{"formula": "NbGaO4", "sg": "C2/m", "xc": "DD-r2SCANH with spin-orbit coupling", "calculated bandgap [eV]": 6.10}
{"formula": "DyCuIn5", "sg": "P4/mmm", "xc": "LDA", "formation enthalpy [eV per atom]": -0.27}
{"formula": "Sb8Te9", "sg": "R-3m", "xc": "rev-vdW-DF2", "mass density [g cm⁻³]": 6.37, "formation energy with respect to competing phases [meV atom⁻¹]": -2, "total DOS at the Fermi energy [per eV per atom]": 0.01}
{"formula": "Ti9C2N4", "sg": "P-3c1", "case": "copper dissolved at low concentration", "xc": "r²SCAN", "solution enthalpy ΔH_sol of copper [eV]": 1.80, "heat of solution of copper at its solubility limit [eV]": 1.83, "lattice volume change per dissolved copper atom [Å³]": 11.5, "solution enthalpy difference (at saturation minus from the element) [eV]": 0.02}
{"formula": "Tl2Mn2O7", "sg": "Fd-3m", "case": "(110) surface", "xc": "r²SCAN", "vacuum work function [eV]": 6.23}
{"formula": "AlBaGe", "sg": "P-6m2", "xc": "r2SCAN+rVV10", "bulk modulus K [GPa]": 50}
{"formula": "Ag4In4WO32Se7", "sg": "Cm", "xc": "r²SCAN", "shear modulus [GPa]": 20, "modulus of elasticity in tension [GPa]": 51}
{"formula": "beta-AlNaO2 (110) surface", "xc": "r2SCAN+rVV10", "remark": "may be polar", "surface energy per unit area [J/m^2]": 1.66}
{"formula": "AlGaFe (010) surface", "sg": "Pmmm", "xc": "r²SCAN", "r2SCAN-calculated fluorine adsorption energy ΔE_F [eV]": -1.221}
{"formula": "HfMnSr2O6", "sg": "I4/m", "xc": "r²SCAN", "formation enthalpy [eV per atom]": -3.14}
{"formula": "InAu5Si (113) surface", "sg": "P4/mmm", "xc": "r²SCAN", "surface energy per unit area [J/m^2]": 0.69}
{"formula": "BaCaO4", "sg": "P-1", "xc": "r²SCAN", "formation enthalpy [eV per atom]": -2.05}
{"formula": "N6S5", "sg": "C2/c", "xc": "r2SCAN+rVV10", "bulk modulus K [GPa]": 16}
{"formula": "tetragonal Ta (100) surface", "sg": "P4_2/mnm", "xc": "GGA-PBEsol", "vacuum work function [eV]": 4.03, "observed": "Ta (Im-3m): work function = 4.1 eV (single crystal, (100) face, value recommended in a review of measurements)"}
{"formula": "MoSi2-type PdZr2 (110) surface", "sg": "I4/mmm", "xc": "r²SCAN", "surface energy per unit area [J/m^2]": 1.84}
{"formula": "CdPd7Se16O40", "sg": "P-1", "xc": "HSE06+D3", "magnetic moment [μB/atom]": 0.00}